First-principles data

Formula	Space group	System	experiment	Method	Density of states within about 0.2 eV of the Fermi energy [states/eV per atom]	Mean Fermi speed [10⁵ m/s]	Near-EF spin polarization [%]	Highest spin magnetic moment among all atomic sites [μ_B]	Energy difference ΔE with respect to the unstrained lattice [meV per atom]	Average of the two in-plane principal stresses (tension taken as positive) [GPa]
Heusler TiCo2Sn	Fm-3m	+3% biaxial strain in the (110) plane	unstrained TiCo2Sn (Fm-3m): ordered moment = 1.03 μB (for Co, Moment per Co)	GGA-PBEsol	0.445	2.562	24.92	1.028	22.48	8.544